Simulation summary

Task: estimate the vdW-DF result for Fe2CoNiB4 (Pm) (-2% biaxial strain in the (001) plane).
Answer: electronic DOS in a window of about ±0.2 eV centered on the Fermi energy 0.493 states/eV per atom, spin polarization P close to the Fermi level -53.77 % and maximum site-projected spin moment 0.995 μB

Q: What does HSE06@PBE give for silver diphosphide (AgP<sub>2</sub>) (P2<sub>1</sub>/c, monoclinic)?
A: The computed E<sub>gap</sub> is 1.26 eV.

Q: What does GGA-PBE give for HgLi<sub>2</sub>O<sub>6</sub>Si<sub>2</sub> (R-3, rhombohedral)?
A: The computed E<sub>gap</sub> is 1.58 eV.

Q: What does TPSS give for barium monoxide (BaO) (P6<sub>3</sub>/mmc, hexagonal)?
A: The computed E<sub>gap</sub> is 2.67 eV.
In the lab, BaO (Fm-3m) shows a band gap of 3.95 eV.

Task: estimate the r²SCAN0+SOC result for Cd<sub>2</sub>SeTe (R3m, rhombohedral).
Answer: computed E<sub>gap</sub> 1.58 eV

Q: What does PET-MAD-S 1.6 (machine-learned potential) give for WMoP3Bi (Cm)?
A: The atomic volume is 17.1 Å³/atom.

Q: What does PBE+U give for Mg<sub>4</sub>MnO<sub>5</sub> (R-3m, rhombohedral) ([0001] axis strained uniaxially by +1.6%)?
A: The magnetic moment is 0.50 μB/atom.

Task: estimate the HSE result for stishovite (silicon dioxide) (P4<sub>2</sub>/mnm, tetragonal).
Answer: computed lowest direct bandgap 7.661 eV
When it is measured, the optical gap is 8.75 eV (single crystal, 290 K, optical absorption threshold).

Q: What does r²SCAN give for HgPbSSe (Pmm2) (remark: without LO-TO splitting)?
A: The highest phonon wavenumber at q = 0 (without LO–TO splitting) is 211 cm^-1.

Task: estimate the GGA-PBE result for GePbSe<sub>2</sub> (P4/mmm, tetragonal).
Answer: atomic volume 26.6 Å³/atom

Task: estimate the PET-OMAD-S (machine-learned potential) result for C<sub>2</sub>Ge<sub>2</sub>Si<sub>3</sub>Zr (P3m1, trigonal) (remark: without LO-TO splitting).
Answer: highest phonon wavenumber at q = 0 (without LO–TO splitting) 795 cm^-1

Q: What does GGA-PBE give for N<sub>4</sub>Nb<sub>3</sub>Ta (R-3m, rhombohedral) (under 8 GPa)?
A: The lattice constant a is 3.105 Å, the lattice constant c is 30.29 Å, the density ρ is 10.16 g/cm^3, the average nearest-neighbor distance ⟨d<sub>NN</sub>⟩ is 2.184 Å, the shortest N nearest-neighbour distance is 2.174 Å and the largest N–ligand distance in the first coordination shell is 2.215 Å.